Simulation summary

Formula  Symmetry  Functional  Result  experiment
BaHg2Tl2  P42/mnm, No. 136  r2SCAN  E_form -0.4 eV atom⁻¹  -
InCl  Pnma  HSE06  computed smallest valence-to-conduction band separation at the same k-point 2.31 eV  -
Ca(N3)2  Fddd  PBE  average volume per atom 14 Å³ per atom  -
CsTiF4  P4/mmm, No. 123  r2SCAN+rVV10  shear modulus 25 GPa; modulus of elasticity 65 GPa  -
3R-MoTe2  R3m  HSE06  computed electronic band gap 1.3 eV  MoTe2 (2H): band gap 1.0 eV (bulk, approximate value)
In2ZrBr6  Fm-3m  HSEsol  computed smallest valence-to-conduction band separation at the same k-point 3.54 eV; mass density 4.72 g/cc; E_hull (compound itself excluded from the hull) 28 meV atom⁻¹  -
Sr2Mn3PN3  Imm2  r2SCAN  net magnetic moment μ 0.0 μB per atom  -
KMgInSb2  I-4m2  DD-RSH-CAM with spin-orbit coupling  computed electronic band gap 0.6 eV  -
Ir2Se2BrCl  P2/m, No. 10  HSE06  computed electronic band gap 2.0 eV  -
HgIn2S4  Fd-3m  HSE06  computed smallest valence-to-conduction band separation at the same k-point 1.78 eV  smallest direct gap 1.75 eV (optical reflection)
Co4S5  I-4  r2SCAN  mass density 4.00 g/cc; cohesive energy Ec 4.10 eV atom⁻¹; density of states at the Fermi level 0.70 per eV per atom  -
Na2CdCl4  Pbam, No. 55  r2SCAN+rVV10  mass density 3.10 g/cc; E_hull (compound itself excluded from the hull) 3 meV atom⁻¹; cohesive energy Ec 3.10 eV atom⁻¹  -
Cs2EuMg2Te4  Ima2, No. 46  PBE  E_form -1.1 eV atom⁻¹  -
B6As  R-3m, No. 166  r2SCAN+rVV10  average volume per atom 9 Å³ per atom  -
Lu2CuCoO6  P21/c, No. 14  r2SCAN  highest magnetic moment on any atom 0.87 μB; saturation magnetization 0.23 T; ferromagnetic stabilization energy relative to the lowest competing magnetic order 61 meV per magnetic atom  -
Y(OH)3  R3c  PBE  mass density 2.89 g/cc; E_hull (compound itself excluded from the hull) 52 meV atom⁻¹; cohesive energy Ec 4.82 eV atom⁻¹  Y(OH)3 (hexagonal, P63/m): density 3.81 g/cm³
Ge2Te  P-3m1, No. 164  r2SCAN+rVV10  average volume per atom 26 Å³ per atom  -
SrCaS2  P-3m1, No. 164  r2SCAN+rVV10  mass density 3.15 g/cc; cohesive energy Ec 4.95 eV atom⁻¹  -
MoBe  Cmcm, No. 63  r2SCAN  mass density 7.54 g/cc; E_hull (compound itself excluded from the hull) 25 meV atom⁻¹; cohesive energy Ec 4.94 eV atom⁻¹; density of states at the Fermi level 0.17 per eV per atom  -
As2TeSe2  Cm, No. 8  HSE06+D3  computed smallest valence-to-conduction band separation at the same k-point 0.99 eV; mass density 5.68 g/cc; E_hull (compound itself excluded from the hull) 69 meV atom⁻¹  -
BaAu2  Pnma  PBE  E_form -0.6 eV atom⁻¹  -
CrMoF6  Fm-3m, No. 225  PBE  mass density 3.49 g/cc; cohesive energy Ec 4.60 eV atom⁻¹  -
Ba2GaSn3H  P3m1, No. 156  HSE06  computed smallest valence-to-conduction band separation at the same k-point 0.30 eV  -
ZrTiN2Cl2  Pmm2, No. 25  HSE06  computed electronic band gap 2.0 eV  -
FeOCl·2H2O  Cmc21, No. 36  r2SCAN+rVV10  E_form -1.2 eV atom⁻¹  -
Hf2Zr3O10  C2/m, No. 12  r2SCAN  E_form -3.7 eV atom⁻¹  -
Li2BeF4  Cmcm, No. 63  r2SCAN  mass density 2.49 g/cc; E_hull (compound itself excluded from the hull) 67 meV atom⁻¹; cohesive energy Ec 4.76 eV atom⁻¹  -
V2Fe7Al3  I4/mmm, No. 139  PBE  average volume per atom 12 Å³ per atom  -
Hf5Tl  P-62m  r2SCAN  mass density 13.68 g/cc; cohesive energy Ec 5.62 eV atom⁻¹; density of states at the Fermi level 0.59 per eV per atom  -
tetragonal Rb2TeI6  P4/mnc  r2SCAN+rVV10  net magnetic moment μ 0.0 μB per atom  -
Cs2FeAuCl6  I4/mmm  r2SCAN+rVV10  highest magnetic moment on any atom 3.84 μB; saturation magnetization 0.00 T; ferromagnetic stabilization energy relative to the lowest competing magnetic order -116 meV per magnetic atom  -
KTlH2S2  I4/m, No. 87  GW (G0W0@HSE06)  computed electronic band gap 3.8 eV  -